Simulation summary

GGA-PBEsol predicts that V4GaSiN2 in P-6m2, #187 has an elastic stiffness c33 of 340.6 GPa, an elastic stiffness c44 of 152.4 GPa, a Poisson's ratio (Hill) of 0.273, a longitudinal wave speed cL in a polycrystal of 7.522 km s⁻¹, a speed of sound (shear waves, polycrystal) of 4.206 km s⁻¹ and a Debye temperature from elastic constants of 624.5 K.
HISS predicts that Fe4Ir in I4/m has an electronic DOS in a window of about ±0.2 eV centered on the Fermi energy of 0.299 states/eV per atom, a spin polarization near EF of -40.18 % and a largest local spin magnetic moment μ_spin of 3.200 Bohr magnetons.
r²SCAN+D3(BJ) gives NaAuH2 in R-3m a volume of 13.9 Å³ per atom.
GGA-PBEsol gives YAgAs in P-6m2, #187 a volume of 20.8 Å³ per atom.
rev-vdW-DF2 predicts that Cs2KIrBr6 in Fm-3m, #225 has a formation enthalpy of -1.43 eV atom⁻¹.
r²SCAN+SOC predicts that TaN in P63/mmc, #194 has an electronic DOS in a window of about ±0.4 eV centered on the Fermi energy of 0.237 states/eV per atom.
r²SCAN+SOC predicts that LaScPt2 in Amm2 has a formation enthalpy of -1.17 eV atom⁻¹.
r²SCAN predicts that LaNbO4 in P2/c, #13 has a volume of 13.8 Å³ per atom. Experimentally, LaNbO4 (C2/c) has a volume of 13.95 Å³/atom (diffraction).
GGA-PBEsol gives MgHg3S3Te in Pmn21, #31 (remark: doubtful: the gap is so narrow that the bands may be inverted) an average electron effective mass of 0.04 m_0.
r²SCAN gives Cd3PbSe4 in Pmmm, #47 a volume of 24.6 Å³ per atom.
GGA-PBEsol predicts that Mg2TiO4 in C2/m, #12 has a formation enthalpy of -2.84 eV atom⁻¹. Experimentally, Mg2TiO4 (Fd-3m) has a formation enthalpy of -2163.3 kJ/mol (298 K).
WC gives CsRb3S2 in P-4m2 a formation enthalpy of -1.05 eV atom⁻¹.